First-principles data

Sn (space group P63/mmc) / optB88-vdW / elastic constant C33: 69.81 GPa / elastic constant C44: 17.36 GPa / Poisson's ratio (Voigt–Reuss–Hill average): 0.242 / calculated Vickers hardness (empirical relation): 3.085 GPa / aggregate compressional wave velocity V_P: 3.380 km/s / polycrystalline transverse sound velocity: 1.972 km/s [experiment: Sn (I41/amd): longitudinal speed of sound = 3.3 km/s (isotropic), transverse speed of sound = 1.67 km/s (polycrystal, 295 K); Sn (bct, I41/amd): Vickers hardness = 5 kgf/mm² (annealed); Sn (beta (white tin), I41/amd): Poisson's ratio = 0.33]
ZrCoNi6 (space group P4/mmm) / HSE06 hybrid DFT / calculated energy gap: 0.00 eV
ordered TaVSi2As1.5P0.5 (space group I4mm, #107) / MS1 / V/N: 14.8 Å^3/atom
Sc2CF2 (space group P-3m1) / LDA+SOC / average electron effective mass: 0.58 mₑ
ordered Mg1.5Cd0.5Hf2Pd3 (space group Pm, #6) / r2SCAN meta-GGA / calculated density: 9.736 g/cm^3 / mean nearest-neighbor separation: 2.735 Å / unit-cell parameter a: 7.775 Å / b-axis lattice constant: 4.547 Å / unit-cell edge length c: 7.891 Å / interaxial angle β in the conventional cell: 109.9 degrees
CuGeF4 (space group C2/c, #15) / PET-OMat-S (machine-learned potential) (remark: without LO-TO splitting) / highest-frequency Γ mode without LO–TO splitting: 480 cm^-1
Cu3AsSe4 (space group P-43m, #215) / MS2 / near-Fermi-level density of states (DOS, window half-width ≈ 0.2 eV): 0.362 states/eV per atom
Zn4InPbSi2As8 (space group Amm2, #38) / DFT-LDA / near-Fermi-level density of states (DOS, window half-width ≈ 0.4 eV): 0.311 states/eV per atom
Ca3Ta2O3Te4 (space group P63, #173) / vdW-DF-cx (remark: doubtful: the average over energy may be far from the value at the Fermi level itself, and can even change the other way) / near-Fermi-level density of states (DOS, window half-width ≈ 0.4 eV): 0.320 states/eV per atom
nickel tantalate (space group Cmmm, #65) / HSE06 hybrid DFT (remark: not the ground state; doubtful: it includes the strain energy of another functional's geometry) / heat of formation: -2.62 eV per atom
C4H8N2S2 (space group C2/c, #15), at 4 GPa / r2SCAN+rVV10 / average electron effective mass: 1.66 mₑ
In2GaAs3 (space group C2/m, #12), -2% biaxial strain in the (001) plane / DFT (PBEsol) / unit-cell parameter a: 5.557 Å / b-axis lattice constant: 5.432 Å / unit-cell edge length c: 16.84 Å / calculated density: 6.851 g/cm^3 / mean nearest-neighbor separation: 2.648 Å / strain perpendicular to the (001) plane: 1.192 %